Calculated properties

Ge2Si (P31m) was studied in HSE12s, where its calculated largest Eg near the Fermi energy equals 0.850 eV and its calculated highest occupied to lowest unoccupied eigenvalue gap equals 0.850 eV.
An isolated sheet of NpSeO5 was studied in HSE06 hybrid DFT (remark: doubtful), where its calculated largest Eg near the Fermi energy equals 3.433 eV.
Within HSE06 hybrid DFT, a neutral missing Se atom (v_Se) (next to 1 Cd and 3 Hg) in Cd3Hg2Se2Te3 (No. 8) (30-atom supercell) is found to have a calculated largest Eg near the Fermi energy of 1.371 eV and a calculated highest occupied to lowest unoccupied eigenvalue gap of 1.371 eV.
Within BLYP, Li4CuBr5 (No. 160) is found to have a calculated largest Eg near the Fermi energy of 2.155 eV and a calculated highest occupied to lowest unoccupied eigenvalue gap of 2.155 eV.
A substitutional S impurity at the Te site (S_Te) (site 2 of 3) in Cd3SeTe2 (No. 115) (1 of 8 replaced) was studied in DD-PBE0, where its calculated largest Eg near the Fermi energy equals 1.288 eV and its calculated highest occupied to lowest unoccupied eigenvalue gap equals 1.288 eV.
Within GGA-PBEsol, a substitutional O impurity at the Cl site (O_Cl) in K2SCl6 (No. 225) (1 of 24 replaced) is found to have a calculated largest Eg near the Fermi energy of 1.850 eV and a calculated highest occupied to lowest unoccupied eigenvalue gap of 0.000 eV.
A substitutional Ca impurity at the Mg site (Ca_Mg) in chalcopyrite magnesium silicon arsenide (No. 122) (1 of 16 replaced) was studied in r²SCAN-L, where its calculated largest Eg near the Fermi energy equals 1.457 eV and its calculated highest occupied to lowest unoccupied eigenvalue gap equals 1.457 eV. As measured, undoped MgSiAs2 (I-42d) has a band gap of 1.83 eV.
Within RS-DDH, AgAlTe2 (I-42d) is found to have a calculated largest Eg near the Fermi energy of 2.011 eV and a calculated highest occupied to lowest unoccupied eigenvalue gap of 2.011 eV. Experimentally, it has a band gap of 2.3 eV.
A substitutional Hg impurity at the Cd site (Hg_Cd) in a sheet of cadmium iodide (1 of 12 replaced) was studied in vdW-DF2, where its calculated largest Eg near the Fermi energy equals 1.774 eV and its calculated highest occupied to lowest unoccupied eigenvalue gap equals 1.774 eV.
Within HSE06 hybrid DFT, Zn3Sn2O7 (Cmc21) is found to have a calculated largest Eg near the Fermi energy of 2.994 eV and a calculated highest occupied to lowest unoccupied eigenvalue gap of 2.994 eV.
Within HSE06 hybrid DFT, a substitutional N impurity at the C site (N_C) in TiSiC2 (No. 115) (1 of 16 replaced) is found to have a calculated largest Eg near the Fermi energy of 1.558 eV and a calculated highest occupied to lowest unoccupied eigenvalue gap of 0.000 eV.
Within r²SCAN+rVV10, a neutral Sr-on-Na antisite (site 1 of 2) in Na2SrSnCl6 (R3) (30-atom cell) is found to have a calculated largest Eg near the Fermi energy of 2.059 eV and a calculated highest occupied to lowest unoccupied eigenvalue gap of 1.285 eV.
As substituting for Te (site 1 of 2) in Cd5Se3Te2 (Cm) (1 in 6) was studied in HSE06 hybrid DFT (remark: doubtful: the cells may be in different spin or electronic states, so their differences needn't come from the stated change), where its calculated largest Eg near the Fermi energy equals 0.806 eV, its total spin moment per cell equals 0.000 Bohr magnetons and its largest on-site spin moment equals 0.000 Bohr magnetons. When CdSe0.6Te0.4 (hexagonal, P63mc) is measured, the band gap is 1.55 eV (film, optical absorption).
Within HSE06 hybrid DFT, a substitutional In impurity at the As site (In_As) in Cs2RbAsF6 (No. 225) (1 of 4 replaced) is found to have a calculated largest Eg near the Fermi energy of 5.170 eV and a calculated highest occupied to lowest unoccupied eigenvalue gap of 5.170 eV.
H4MnPO5F (No. 2) was studied in r²SCAN+rVV10, where its calculated largest Eg near the Fermi energy equals 3.261 eV and its calculated highest occupied to lowest unoccupied eigenvalue gap equals 3.261 eV.
Within r2SCAN meta-GGA, K6MnTe4 (No. 186) is found to have a calculated largest Eg near the Fermi energy of 1.905 eV and a calculated highest occupied to lowest unoccupied eigenvalue gap of 1.905 eV.